Simulation summary

beta1-Cu3Al in Fm-3m
functional: PBEsol
density of states within about 0.2 eV of the Fermi level: 0.268 states/eV per atom
mean Fermi velocity: 11.89 10⁵ m/s

SnSi5C4Ge2 in R3
functional: mBJ
theoretical band gap: 1.14 eV

ZnSiN2 in P-6m2
functional: PBE+D3(BJ)
volume: 11.5 Å³ per atom

Hf2Ti2CN3 in Pmm2, +1.8% shear, axes [010] and [001]
functional: WC
theoretical band gap: 0.00 eV

NbVO4 in I4_1md, uniaxial [001] strain of -3%
functional: PBE
density of states within about 0.4 eV of the Fermi level: 0.381 states/eV per atom
spin polarisation near the Fermi level: 64.40 %
largest spin moment on one atom: 1.564 μB

BaCoSO in Cmcm, (100)-plane biaxial strain: +1%
functional: WC
theoretical band gap: 0.00 eV
experiment: unstrained BaCoSO (Cmcm): band gap 1.3 eV (single crystal, 295 K, optical conductivity from reflectance)

Cs2SnPbCl6 in P4/mmm, (001)-plane biaxial strain: +2%
functional: PBE
hole mass (harmonic mean over directions): 0.161 m_e
energy relative to the unstrained cell: 5.868 meV/atom
mean in-plane stress, positive in tension: 1.229 GPa

CuGa2O4 in Fd-3m, keeping the MnGa2O4 lattice
functional: revPBE
theoretical band gap: 0.00 eV
experiment: CuGa2O4 (amorphous): optical gap 3.59 eV (film, as-deposited by RF sputtering, not crystallized, Tauc plot)